| formula | space group | system | theory | remark | result | observed |
|---|---|---|---|---|---|---|
| NiTi | No. 62 | - | SOGGA11 | doubtful: it relaxed to a cell whose proportions differ from the given one's by over 8% | volume 14.7 Å³ per atom | NiTi (P21/m): volume = 13.70 Å³/atom (diffraction) |
| Zn3Sc6Cd2Mg | No. 65 | - | PBEsol | - | volume 19.7 Å³ per atom | - |
| ZrLaBa2O6 | No. 12 | at 4 GPa | HSE06 | - | volume 16.2 Å³ per atom | - |
| CuSrLiClF5 | No. 1 | - | r2SCAN | doubtful | hole mass (harmonic mean over directions) 6.347 m_e | - |
| GaAl3Cr | No. 166 | - | PBEsol | doubtful: the cell and its end members may not have kept one structure | energy of mixing from CrGa4 and CrAl4 in the Im-3m structure -7.751 meV/atom | - |
| NiBaF6 | No. 166 | -1% strain applied along the [1-100] axis | SevenNet-0+D3(BJ) (machine-learned potential) | - | energy relative to the unstrained cell 0.226 meV/atom; uniaxial stress, positive in tension -0.542 GPa | - |
| Sb2O5 | No. 43 | (001) plane strained biaxially by -1% | PBEsol | - | energy relative to the unstrained cell 0.814 meV/atom; mean in-plane stress, positive in tension -0.897 GPa | - |
| chalcopyrite CdSiAs2 | - | (100) plane strained biaxially by +1% | PBEsol | without LO-TO splitting | highest zone-center phonon frequency 375 cm⁻¹ | - |
| YAuO2 | R-3m | - | EV93 | - | median energy of the optical transitions 6.538 eV | - |
| PbRhTiLi | No. 216 | - | PBEsol | - | lowest optical phonon at the zone centre (negative if imaginary) 164.6 cm⁻¹; mean electronic relative permittivity 22.76; long-wavelength refractive index (mean over directions) 4.770; birefringence (extraordinary less ordinary index) 0.000 | - |
| SrAg2Zn | R3m | - | PBEsol | - | resistivity times mean free path, ρλ (mean over directions) 13.08 10⁻¹⁶ Ω m²; resistivity times mean free path, ρλ (in the basal plane) 10.47 10⁻¹⁶ Ω m²; resistivity times mean free path, ρλ (along c) 26.17 10⁻¹⁶ Ω m²; Poisson's ratio (Hill average) 0.338; longitudinal speed of sound in a polycrystal 3.235 km/s; transverse speed of sound in a polycrystal 1.601 km/s | - |
| Zn3MgGe2O8 | No. 166 | - | WC | - | mean electron effective mass 0.24 electron masses | - |
| Al2Mo3Nb3 | No. 25 | - | r2SCAN+D3(BJ)+SOC | - | formation energy -0.25 eV per atom | - |
| NbTi7C4 | No. 160 | - | TM | - | volume 13.3 Å³ per atom | - |
| In2Ti6P | No. 189 | - | PET-OMat-S (machine-learned potential) | - | lowest optical phonon at the zone centre (negative if imaginary) 104.3 cm⁻¹ | - |
| Al3Ga2P3Sb2 | No. 160 | - | r2SCAN | - | lowest optical phonon at the zone centre (negative if imaginary) 41.37 cm⁻¹ | - |